Simulation summary

When WTiO4 (space group I-4m2) is calculated with GGA-PBE, the lowest zone-center optical phonon frequency (negative if imaginary) is 113.0 1/cm.
When Ge1 Si3 Sn2 (space group Cm) is calculated with PBE+D3(BJ), the calculated energy band gap is 0.00 eV.
We ran r²SCAN on Lu2 Nb1 O8 Ta1 (space group Immm) (+1.2% [001] uniaxial strain) and found that its harmonic average of the effective mass of holes over crystal directions is 2.562 m_e, its strain-induced change in total energy is 1.455 meV/atom and its longitudinal stress in uniaxial tension (+) or compression (−) is 3.607 GPa.
We ran PBE+D3(BJ) on Ga4 S1 Se3 (space group P3m1) (ε = +2% along [11̄00], all other strain components zero) and found that its harmonic average of the effective mass of holes over crystal directions is 0.234 m_e, its strain-induced change in total energy is 2.438 meV/atom and its longitudinal stress in uniaxial tension (+) or compression (−) is 1.833 GPa.
When HfVO4 (space group Pmc21) (+0.5% uniaxial strain along [001]) is calculated with LDA, the longest Hf–neighbour distance in the first coordination sphere is 2.089 Å.
When Ba1 Ga1 Ge1 H1 (space group P3m1) is calculated with HSE, the calculated minimum vertical band gap is 0.843 eV.
We ran GGA-PBEsol on Co1 Mn1 Ni1 Pd1 (space group Pmmm) (-1% (001) biaxial strain) and found that its DOS near E_F (about ±0.2 eV) is 1.302 states/eV per atom, its spin polarization around the Fermi energy is -1.65 %, its largest on-site spin moment is 3.058 μ_B, its strain-induced change in total energy is 1.968 meV/atom and its half-trace of the in-plane stress tensor (compression negative) is -2.350 GPa.
When As2 Ge1 O1 Si1 (space group Cc) is calculated with HSE, the calculated minimum vertical band gap is 1.698 eV.
When silver(I) perrhenate scheelite is calculated with SevenNet-l3i5 (machine-learned potential), the atomic volume is 15.1 Å^3/atom. Experiment gives it a volume of 14.18 Å³/atom (297 K, diffraction).
We ran PET-OMAD-S (machine-learned potential) on S5 Se3 Sn4 (space group Cm) (54% unlike-species pairs, Cm ordering) (remark: doubtful: it includes the strain energy of another functional's geometry) and found that its E_rel (reference: Cm ordering, 33% unlike pairs) is -3.016 meV/atom.
We ran Stillinger-Weber (force field) on S2 Se2 Te1 Zn5 (space group I4̄m2) and found that its elastic modulus C44 is 31.34 GPa, its Poisson's ratio from the Hill-averaged bulk and shear moduli is 0.339, its polycrystalline longitudinal sound velocity is 5.046 km s⁻¹, its S-wave velocity of the polycrystalline material is 2.492 km s⁻¹ and its Debye temperature from elastic wave velocities is 293.4 K.
We ran SCAN on Bi1 Pd1 (space group P2₁/c) (remark: doubtful: it includes the strain energy of another functional's geometry) and found that its ΔE relative to Cmc21 is -5.55 meV/atom.
We ran MACE-MPA-0 (machine-learned potential) on Zr4MoN5 (space group R-3m) and found that its modulus of rigidity (Hill average) is 100.5 GPa, its Hill Young's modulus E_H is 264.4 GPa, its elastic modulus C11 is 375.5 GPa, its elastic modulus C12 is 170.7 GPa, its elastic modulus C13 is 184.1 GPa and its elastic modulus C33 is 319.1 GPa.
When Ga2AlAs3 (space group Imm2) (+2% biaxial strain in the (001) plane) is calculated with SevenNet-l3i5 (machine-learned potential) (remark: without LO-TO splitting), the ω_max(Γ) is 316 1/cm.
When Bi2 Fe1 O6 Ru1 (space group C2/m) (under 1.5 GPa) is calculated with r²SCAN, the magnetic moment per atom is 0.60 μB/atom.
We ran GGA-PBEsol on Ge2OF5 (space group C2/m) and found that its formation enthalpy is -2.21 eV per atom.
When tetragonal strontium tin oxide is calculated with GGA-PBEsol (remark: doubtful: it includes the strain energy of another functional's geometry), the formation enthalpy is -2.34 eV per atom.
When Ag1 Ir1 Ru2 (space group C2/m) is calculated with LDA, the DOS near E_F (about ±0.2 eV) is 1.327 states/eV per atom and the average electron speed at the Fermi level is 3.017 10⁵ m/s.
When Nb1 Ru2 Ti1 (space group Fm3̄m) (under 15 GPa) is calculated with r²SCAN, the lowest zone-center optical phonon frequency (negative if imaginary) is 206.3 1/cm.
We ran PBE0@PBE on Nb1 O6 Rb2 Ta1 (space group P4/mmm) and found that its calculated minimum vertical band gap is 4.338 eV.
We ran GGA-PBE on Fe2 La2 Sn1 Zn3 (space group Cmcm) and found that its a-axis length is 4.532 Å, its unit-cell parameter b is 16.50 Å and its unit-cell edge length c is 9.053 Å.
We ran GGA-PBE on Cr1 In1 O3 (space group R3c) (+1% (112̄0) biaxial strain) and found that its a-axis length is 5.336 Å, its unit-cell edge length c is 14.01 Å, its ρ_calc is 6.252 g/cc, its nearest-neighbor distance averaged over all atoms is 2.025 Å, its minimum first-shell distance around Cr is 1.991 Å and its longest Cr–neighbour distance in the first coordination sphere is 2.082 Å.
We ran HSE03 on Cd2 Mg1 O4 Sn1 (space group P4mm) (under 7.5 GPa) and found that its calculated energy band gap is 1.16 eV.
We ran HSE06@PBE on SOD-magnesium monoxide and found that its calculated energy band gap is 4.50 eV. Experiment gives MgO (rock-salt, Fm-3m) a band gap of 7.8 eV (approximate).